First-principles data

When Zr2TcIn in P4/mmm, #123 is calculated with r2SCAN meta-GGA, the mean atomic volume is 20 Å³ per atom.
When Hf5CuBi3 in P6_3/mcm, #193 is calculated with r2SCAN meta-GGA, the mean atomic volume is 21 Å³ per atom.
We ran r2SCAN meta-GGA on Ni3Sn-type La3Al in P63/mmc and found that its mean atomic volume is 31 Å³ per atom.
When Th6Mn23 in Fm-3m, #225 is calculated with r2SCAN meta-GGA, the mean atomic volume is 18 Å³ per atom. In the lab, Th6Mn23 (Fm-3m) shows a volume of 16.93 Å³/atom (diffraction).
When CsLiCd3O4 in Cm is calculated with r2SCAN meta-GGA, the mean atomic volume is 16 Å³ per atom.
When CaInO2Cl in C2/m is calculated with r2SCAN meta-GGA, the mean atomic volume is 18 Å³ per atom.
When KRhCd3 in Imma, #74 is calculated with r2SCAN meta-GGA, the mean atomic volume is 28 Å³ per atom.
When CuPt-ordered Ga0.5Al0.5As is calculated with r2SCAN meta-GGA, the mean atomic volume is 23 Å³ per atom.
When half-Heusler VCoSb is calculated with r2SCAN meta-GGA, the mean atomic volume is 16 Å³ per atom.
We ran r2SCAN meta-GGA on inverse perovskite LiBaH3 and found that its mean atomic volume is 13 Å³ per atom.
We ran r2SCANh on Zr3GeO8 in I-42m and found that its mean atomic volume is 11 Å³ per atom. Measurements on it find a volume of 10.91 Å³/atom (diffraction).
We ran r2SCAN+rVV10 on HgCdSeS in R3m and found that its mean atomic volume is 27 Å³ per atom.